Crystal, Symmetry, Functional, Remark, Result, experiment
ScIn₂AlN₄, "Amm2, #38", DFT (PBEsol), doubtful, hole mass (harmonic mean over directions) 1.179 m_e, -
Mg₆SeSTe₄, "C2/m, #12", DFT (PBEsol), -, hole mass (harmonic mean over directions) 0.320 m_e; shear modulus (Hill average) 35.61 GPa; Young's modulus (Hill average) 87.93 GPa; Poisson's ratio (Hill average) 0.235; longitudinal speed of sound in a polycrystal 4.754 km/s, -
NaLi₃Cl₂I₂, "C2, #5", r2SCAN meta-GGA, doubtful, hole mass (harmonic mean over directions) 4.844 m_e, -
CaAlAsO, "P6₃mc, #186", SOGGA11, -, hole mass (harmonic mean over directions) 0.324 m_e, -
Hg₂GeTe₄, "I4̄2m, #121", DFT (PBEsol), -, hole mass (harmonic mean over directions) 0.095 m_e; shear modulus (Hill average) 11.86 GPa; Young's modulus (Hill average) 30.69 GPa; elastic constant C11 38.53 GPa; elastic constant C12 13.47 GPa, "Hg2GeTe4 (I-4): hole mass 0.21 m_e (polycrystal, 323 K, density-of-states mass from Seebeck and Hall data)"
CdMg3TeSSe2, Amm2, DFT-LDA, -, hole mass (harmonic mean over directions) 0.323 m_e, -
RaBi2O6, P-31m, TASK, -, hole mass (harmonic mean over directions) 1.818 m_e, -
CsRbSr₂P₂, "P4mm, #99", PBEsol+D3, -, hole mass (harmonic mean over directions) 0.693 m_e, -
FrRbK2OBr2, I4mm, SCAN+rVV10, doubtful, hole mass (harmonic mean over directions) 1.735 m_e, -
Ba₄Sr₂ZrO₈, "I4/mmm, #139", DFT (PBEsol), -, hole mass (harmonic mean over directions) 0.893 m_e; shear modulus (Hill average) 44.66 GPa; Young's modulus (Hill average) 113.9 GPa; highest zone-centre vibration of the computed cell 548.7 cm⁻¹; energy of mixing from Sr6ZrO8 and Ba6ZrO8 in the Fm-3m structure 28.67 meV/atom; Poisson's ratio (Hill average) 0.275, -
Li₂PbSSe₂, "Cmc2₁, #36", DFT (PBEsol), doubtful: two programs disagree under PBEsol, hole mass (harmonic mean over directions) 0.947 m_e, -
KBaOH, "P4/nmm, #129", DFT (PBEsol), doubtful, hole mass (harmonic mean over directions) 8.338 m_e, -
LaAlPAs, "Cm, #8", MVS, -, hole mass (harmonic mean over directions) 0.676 m_e, -
Mg₄SnGeO₈, "F4̄3m, #216", PBEsol+D3(BJ), doubtful, hole mass (harmonic mean over directions) 0.835 m_e, -
Al₄Se₄BrClI₂, "P1, #1", HSE06+D3(BJ), doubtful, hole mass (harmonic mean over directions) 0.636 m_e, -
Ba2SrMg2P4, C2/m, r2SCAN meta-GGA, -, hole mass (harmonic mean over directions) 0.444 m_e, -
KNa₂VO₄, "I4̄2m, #121", vdW-DF3-opt2, doubtful, hole mass (harmonic mean over directions) 3.462 m_e, -
Ba2SnS3, C2/c, AK13, doubtful, hole mass (harmonic mean over directions) 1.498 m_e, -
Sr₄ZnS₅, "I4/mmm, #139", WC, -, hole mass (harmonic mean over directions) 0.793 m_e, -
Tl₂SeI₄, "I4/mmm, #139", DFT-LDA, -, hole mass (harmonic mean over directions) 0.442 m_e, -
NaLaTi₂O₆, "C2/m, #12", r2SCAN meta-GGA, -, hole mass (harmonic mean over directions) 2.268 m_e, -
MgLiAgTiSe4, I-4, HSE06 hybrid DFT, -, hole mass (harmonic mean over directions) 1.152 m_e; energy of mixing from MgAg2TiSe4 and MgLi2TiSe4 in the I-4 structure -3.411 meV/atom, -
InGaAl₄P₂Sb₄, "Cm, #8", r2SCAN meta-GGA, -, hole mass (harmonic mean over directions) 0.197 m_e; highest zone-centre vibration of the computed cell 426.5 cm⁻¹; energy of mixing from GaAl2PSb2 and InAl2PSb2 in the Imm2 structure 1.121 meV/atom, -
RbKAg₂Te₂, "P3̄m1, #164", optB88-vdW, -, hole mass (harmonic mean over directions) 0.141 m_e, -
YScInN3, P3m1, LAK, doubtful, hole mass (harmonic mean over directions) 0.454 m_e, -
La₂Zr₂O₅Te₂, "I4/mmm, #139", DFT (PBEsol), -, hole mass (harmonic mean over directions) 0.429 m_e; shear modulus (Hill average) 43.67 GPa; Young's modulus (Hill average) 110.6 GPa; elastic constant C11 189.7 GPa; elastic constant C12 59.67 GPa, -
InHfF₅, "Imm2, #44", r2SCAN+SOC, doubtful, hole mass (harmonic mean over directions) 1.440 m_e, -
BiSnSbTe₄, "R3m, #160", rVV10, doubtful: the gap is so narrow that the bands may be inverted, hole mass (harmonic mean over directions) 0.075 m_e, -
CaAgSeBr, "R3̄m, #166", r2SCAN-L, -, hole mass (harmonic mean over directions) 0.818 m_e, -
Cu₂HgSiS₄, "Pc, #7", vdW-DF-cx, -, hole mass (harmonic mean over directions) 0.477 m_e, -
CsCuClI, "Cmcm, #63", r2SCAN meta-GGA, doubtful, hole mass (harmonic mean over directions) 1.718 m_e, -
MgSnPAs, "Cc, #9", DFT-LDA, -, hole mass (harmonic mean over directions) 0.189 m_e, -